First-principles data

Task: estimate the DFT (LDA) result for HfTi3O8 [C222].
Answer: V/N 11.7 Å^3/atom

Q: What does MACE-MPA-0 (machine-learned potential) give for Pb2SnTiO6 [P4/mmm] (under 9 GPa)?
A: The V/N is 12.6 Å^3/atom.

Task: estimate the DFT-PBE result for Ge2SiN4 [P21/m] (ε_biax = -3% in the (001) plane).
Answer: V/N 11.5 Å^3/atom

Task: estimate the GFN1-xTB (tight binding) result for zinc-blende GaP [F-43m] (+1% strain applied along the [110] axis).
Answer: V/N 22.6 Å^3/atom
When unstrained GaP (F-43m) is measured, the volume is 20.24 Å³/atom (diffraction).

Q: What does PET-OMat-S (machine-learned potential) give for SnSi2 [I4/mmm]?
A: The V/N is 19.8 Å^3/atom.

Task: estimate the DFT-PBE result for CaAg4Bi2 [R-3m].
Answer: V/N 23.8 Å^3/atom

Q: What does DFT-PBE give for HfZrSe4 [Pmmn]?
A: The V/N is 24.1 Å^3/atom.

Q: What does DFT-PBE give for SiGe [P63/mmc]?
A: The V/N is 18.6 Å^3/atom.

Task: estimate the DFT-PBE result for PtSi [P213].
Answer: V/N 15.3 Å^3/atom
In the lab, PtSi (Pnma) shows a volume of 14.79 Å³/atom (diffraction).

Task: estimate the MACE-MPA-0+D3(BJ) (machine-learned potential) result for Ca2Nb2O7 [Fd-3m] (ε_biax = -0.5% in the (110) plane).
Answer: V/N 13.2 Å^3/atom
When unstrained Ca2Nb2O7 (Fd-3m) is measured, the volume is 12.56 Å³/atom (diffraction).

Task: estimate the DFT-PBE result for Ti2TaHfSi4 [Pmmm] (ε_biax = +2% in the (001) plane).
Answer: V/N 16.1 Å^3/atom

Q: What does DFT-PBE give for AgIn [P-6m2] (ε_biax = -2% in the (11-20) plane)?
A: The V/N is 21.3 Å^3/atom.

Task: estimate the MACE-MPA-0 (machine-learned potential) result for In3AsSb2 [I-4m2] (ε_biax = -0.75% in the (100) plane).
Answer: V/N 33.6 Å^3/atom

Q: What does PET-OMAD-S (machine-learned potential) give for Sc5InN6 [Cmmm]?
A: The V/N is 11.4 Å^3/atom.

Q: What does vdW-DF-cx give for CdSnO2 [P21/m] (at 12 GPa)?
A: The V/N is 13.2 Å^3/atom.

Q: What does DFT (r2SCAN) give for face-centered cubic Pd?
A: The V/N is 15.0 Å^3/atom.
Experimentally, it has a volume of 14.75 Å³/atom (diffraction).

Q: What does PET-MAD-S 1.6 (machine-learned potential) give for Zr5CN4 [R-3m] (under 4 GPa)?
A: The V/N is 12.1 Å^3/atom.

Q: What does r2SCAN+D4 give for LiCH3O3 [Pna21]?
A: The V/N is 9.3 Å^3/atom.

Task: estimate the DFT-PBE result for α-Sn [Fd-3m].
Answer: V/N 36.5 Å^3/atom
Measurements on it find a volume of 34.19 Å³/atom (diffraction).

Q: What does DFT-PBEsol give for LuAlO3 [Imma]?
A: The V/N is 9.9 Å^3/atom.

Q: What does DFT (r2SCAN) give for Nb3WC2 [Cm]?
A: The V/N is 13.6 Å^3/atom.

Q: What does PBE+D3(BJ) give for Hg2AsF [P3m1]?
A: The V/N is 23.5 Å^3/atom.

Q: What does DFT-PBE give for Al2PAs [R3m]?
A: The V/N is 22.2 Å^3/atom.

Task: estimate the DFT-PBE result for LaSi2NbO8 [I-4m2] (ε_biax = +2.25% in the (001) plane).
Answer: V/N 12.5 Å^3/atom